MoSi₆W₂(001) surface (Fmmm, no. 69), film thickness 6.8 Å by revPBE → density of states within about 0.2 eV of the Fermi level 0.688 states/eV per atom
gamma-GaSe (R3m, no. 160), point defect V_Ga⁰ (site 2 of 2), 28-atom host supercell, Ga-rich regime by PBE+D3(BJ) → formation energy 2.40 eV
Al₄As₃Sb (Pmm2, no. 25), point defect Te_Sb, on 1 of 4 sublattice sites by PBE+D3(BJ) (remark: doubtful) → net spin moment of the cell 0.000 μB, largest spin moment on one atom 0.000 μB
CeGe₂Ni₂ (I4/mmm, no. 139) by PBEsol (remark: doubtful) → density of states within about 0.2 eV of the Fermi level 1.482 states/eV per atom
δ-CsPbI3 (Pnma), (010) surface, 9.5 Å film by r²SCAN → electron affinity 2.78 eV
Ni (Fm3̄m, no. 225) by r²SCAN → density of states within about 0.4 eV of the Fermi level 1.160 states/eV per atom, spin polarisation near the Fermi level -74.50 %, largest spin moment on one atom 0.756 μB; vs experiment: ordered moment = 0.62 μB (for Ni, neutron scattering)
BaSr2Ti3O9 (P-3m1), neutral Ti vacancy (site 1 of 2), 30-atom cell, from the pure elements by SevenNet-l3i5 (machine-learned potential) → formation energy 14.02 eV
InAl2N3, (11-20) film, about 10 Å thick (on the ordered crystal's own axes) by HSE06@PBE → calculated band gap 2.16 eV
InN₃Sc₂ (P3̄m1, no. 164) by MACE-MPA-0 (machine-learned potential) → volume 12.0 Å³/atom
Ag₂O₈ReTc (I4̄, no. 82) by MACE-MPA-0 (machine-learned potential) → transverse speed of sound in a polycrystal 1.160 km/s, elastic Debye temperature 157.0 K
S₂W (P6₃/mmc, no. 194), nanosheet, 2-layer by HSE06@PBE → calculated band gap 1.89 eV; vs experiment: S2W (2H monolayer, P63/mmc): optical gap = 1.95 eV (monolayer, film, 280 K, photoluminescence)
Cs₆Se₄Zn (P6₃mc, no. 186) by PBE → volume 42.4 Å³/atom